Simulation summary

crystal & symmetry & system & method & remark & result & lab value \\
\hline
Nb$_{2}$CS MAX phase & - & - & DFT (LDA) & doubtful: it includes the strain energy of another functional's geometry & formation energy from the elements -1.0 eV atom⁻¹ & - \\
Au$_{2}$Ba & P6/mmm & - & MACE-MPA-0 (machine-learned potential) & - & volume per atom 30 Å3/atom & volume 27.44 Å³/atom (diffraction) \\
half-Heusler MgLiP & F$\bar{4}$3m & - & optB88-vdW & - & volume per atom 18 Å3/atom & - \\
TiMo & Pm-3m & - & EAM (force field) & - & volume per atom 16 Å3/atom & - \\
γ-AlTi & P4/mmm & - & DFT-r2SCAN & - & density of states within about 0.2 eV of the Fermi energy 0.795 states/eV per atom; mean carrier speed at the Fermi energy 4.097 10⁵ m/s; direction-averaged ω$_{p}$ 5.008 eV; intraband plasma frequency ω$_{p}$ (E ∥ ab) 5.199 eV; unscreened plasma frequency along c 4.602 eV; direction-averaged ρλ 9.104 10⁻¹⁶ Ω m² & - \\
Mg$_{2}$SrSb$_{2}$ & P$\bar{3}$m1 & +2% biaxial strain in the (0001) plane & WC & - & volume per atom 30 Å3/atom & unstrained Mg2SrSb2 (P-3m1): volume 29.96 Å³/atom (diffraction) \\
pyrite PtP$_{2}$ & - & - & PET-OMAD-S (machine-learned potential) & without LO-TO splitting & highest phonon wavenumber at q = 0 (without LO–TO splitting) 489 cm-1 & - \\
Li$_{3}$Sb & Fm$\bar{3}$m & - & DFT (LDA) & - & calculated min. direct gap 2.669 eV & Li3Sb (Fm-3m): smallest direct gap 3.1 eV (film, optical) \\
Zr$_{2}$TaC$_{2}$N & P3m1 & - & PET-OMAD-S (machine-learned potential) & - & lowest optical phonon frequency at Γ (imaginary shown as negative) 111.9 cm-1 & - \\
w-BN & P6$_{3}$mc & -3.6% biaxial strain in the (10-10) plane, other dimensions held & DFT-PBEsol & - & energy difference ΔE with respect to the unstrained lattice 55.12 meV per atom; mean in-plane stress (negative in compression) -44.86 GPa & - \\
ZnMgO$_{2}$ & P$\bar{6}$m2 & +2% uniaxial strain along [1-100], other dimensions held & DFT-PBEsol & - & energy difference ΔE with respect to the unstrained lattice 2.036 meV per atom; σ$_{uniaxial}$ (tensile > 0) 3.847 GPa & - \\
hcp Mg & P63/mmc & at 2 GPa & DFT (LDA) & - & lowest optical phonon frequency at Γ (imaginary shown as negative) 139.4 cm-1 & - \\
Hf2Ge & I4/mcm & - & DFT-PBEsol & - & electron-phonon resistivity at 300 K 22 μΩ cm & resistivity 40 μΩ cm (polycrystal, 293 K, four-probe) \\
AgCs$_{2}$SbCl$_{6}$ double perovskite & - & +3.6% biaxial strain in the (111) plane & DFT-r2SCAN & - & effective mass of electrons 0.37 mₑ & - \\
V & Im$\bar{3}$m & at 6 GPa & DFT-PBEsol & - & volume per atom 13 Å3/atom & V (Im-3m) at ambient pressure: volume 13.82 Å³/atom (diffraction) \\
Y$_{3}$LaAs$_{4}$ & Pm$\bar{3}$m & - & DFT-PBEsol & - & polycrystalline transverse sound velocity 2.933 km/s; Debye temperature (elastic) 331.0 K & - \\